DFT results

Ti4CdCaO8 (#38); MACE-MPA-0 (machine-learned potential); average volume per atom 11.2 Å3/atom
Cs3Bi (P63/mmc); PET-MAD-S 1.6 (machine-learned potential); average volume per atom 59.1 Å3/atom
SnSb3 (#25); DFT-r2SCAN; average volume per atom 30.7 Å3/atom
NbMo3CN3 (#38); DFT-PBEsol; average volume per atom 10.1 Å3/atom
Mo4Se2TeS5 (#8); optB88-vdW; average volume per atom 20.9 Å3/atom
Zn4AuHf (#191), -1.6% axial strain in the [0001] direction; DFT-PBEsol; average volume per atom 15.3 Å3/atom
VNbCu2O6 (#146), -4.5% axial strain in the [0001] direction; SevenNet-l3i5+D3(BJ) (machine-learned potential); average volume per atom 10.4 Å3/atom
Pb3Si13 (#160); DFT-PBEsol; average volume per atom 23.1 Å3/atom
SiO2 (#182), -0.8% axial strain in the [0001] direction; DFT-PBEsol; average volume per atom 16.0 Å3/atom [experiment: unstrained SiO2 (P3221): volume 12.56 Å³/atom (298 K, diffraction)]
C22H14N2 (#14), at p = 6 GPa; HSE06+D3(BJ); average volume per atom 7.4 Å3/atom [experiment: C22H14N2 (P21/c) at ambient pressure: volume 9.59 Å³/atom (293 K, diffraction)]
Y6Ag4AlGa (C2/m), +0.8% biaxial strain in the (010) plane; DFT-PBEsol; average volume per atom 23.1 Å3/atom
CaLa2RhO6 (R-3), -1.5% biaxial strain in the (0001) plane; DFT-PBEsol; average volume per atom 13.1 Å3/atom
IrTiSi (#62), +0.5% axial strain in the [001] direction; DFT-PBEsol; average volume per atom 14.3 Å3/atom
C2H9N4O4Bi (Cc); HSE06+D3; average volume per atom 9.6 Å3/atom
Ca3HfGeO7 (I4mm); MACE-MPA-0 (machine-learned potential); average volume per atom 13.0 Å3/atom
In7GaN5Sb3 (R3m); DFT-PBEsol; average volume per atom 20.5 Å3/atom
MnLiCs2I6 (#164); DFT-PBEsol; average volume per atom 37.1 Å3/atom
Au5Sn (R32), -3% biaxial strain in the (0001) plane; DFT-r2SCAN; average volume per atom 18.0 Å3/atom [experiment: unstrained Au5Sn (R32): volume 17.88 Å³/atom (diffraction)]
WCaO4 (#88); DFT-PBEsol; average volume per atom 12.8 Å3/atom [experiment: volume 13.04 Å³/atom (298 K, diffraction)]
HgCdS2 (#33); DFT-r2SCAN; average volume per atom 25.7 Å3/atom
Ca2Au2AsSb (P3m1), +3% biaxial strain in the (0001) plane; MACE-MPA-0 (machine-learned potential); average volume per atom 24.4 Å3/atom
TaF3Cl (#221); LAK; average volume per atom 13.5 Å3/atom
RuTa5 (#65); HISS+SOC; average volume per atom 17.0 Å3/atom
B20 CoGe, ε_biax = -1.2% in the (001) plane; DFT-PBEsol; average volume per atom 11.8 Å3/atom